Simulation summary

cubic FLi (#225) was studied in r²SCAN (remark: without LO-TO splitting), where its maximum zone-center phonon frequency (no LO-TO splitting) equals 319 1/cm. In experiments on FLi (Fm-3m), the highest zone-centre phonon is 305.2 cm⁻¹. zinc blende GaP (#216) was studied in r²SCAN+rVV10 (remark: without LO-TO splitting), where its maximum zone-center phonon frequency (no LO-TO splitting) equals 363 1/cm. In the lab, it shows a highest zone-centre phonon of 365 cm⁻¹ (zincblende, quoted experimental phonon frequency). cervantite (O2Sb) was studied in PET-OMATPES (a learned potential that was trained on r²SCAN), at its own relaxed structure and not DFT's, where its formation energy from the elements equals -1.52 eV/atom. In the lab, O2Sb (Pna21) shows a formation enthalpy of -453.6 kJ/mol (298 K, Kubaschewski thermochemical tables). monoclinic Li2MoO6Te (#14) was studied in RPBE, where its unit-cell parameter a equals 5.494 angstrom, its lattice constant b equals 13.732 angstrom, its unit-cell parameter c equals 8.663 angstrom and its lattice angle β equals 123.95 deg. Within GGA-PBE, LuNi (Pnma) is found to have a unit-cell parameter a of 6.971 angstrom, a lattice constant b of 4.066 angstrom and a unit-cell parameter c of 5.353 angstrom. Ag2PdO2 (Immm) was studied in BLYP, where its formation energy from the elements equals -0.26 eV/atom. Within BLYP, C14 HfAl2 (P63/mmc) is found to have a V/N of 17.8 Å³/atom. hcp Tm (#194) was studied in r²SCAN0, where its V/N equals 31.0 Å³/atom. In experiments on Tm (P63/mmc), the volume is 30.27 Å³/atom (diffraction).